DFT results

At the SevenNet-l3i5 (machine-learned potential) level, Fe<sub>3</sub>Ir (R-3m) shows an E<sub>form</sub> of 0.03 eV/atom. According to HSE06, CaScNi<sub>2</sub>Al<sub>4</sub> (010) (Amm2) (film thickness 4.0 Å) has an E<sub>vac</sub> − E<sub>F</sub> of 3.42 eV. According to PET-OMat-S (machine-learned potential), a S substitutional on P (SP) (site 4 of 5) in ordered NbAs<sub>0.125</sub>P<sub>0.875</sub> (Amm2) (1 in every 14 substituted) has a substitutional energy of -0.22 eV. According to rVV10, VPtS<sub>4</sub> (C2/m) has a cell volume per atom of 18.8 Å3/atom. According to PBEsol, Co<sub>3</sub>AuSn<sub>2</sub> (10-10) (P-3m1) (film thickness 14.9 Å) has a surface energy of 1.48 J/m². According to r2SCAN, wadsleyite (Mg<sub>2</sub>SiO<sub>4</sub>) (Imma) has a lattice parameter a of 5.700 Å, a b lattice parameter of 11.44 Å and a c lattice constant of 8.249 Å. When it is measured, a = 5.698, b = 11.438, c = 8.257 Å (diffraction, on the paper's own axes). According to PBEsol, a thin (110)-oriented layer of LaY<sub>4</sub>Au<sub>5</sub> (ca. 10 Å thick, outermost gold exchanged for silver) has a calculated band-gap energy of 0.00 eV. At the HISS level, ScPtGe (Pnma) shows a density of states within about 0.4 eV of the Fermi energy of 0.287 states/eV per atom.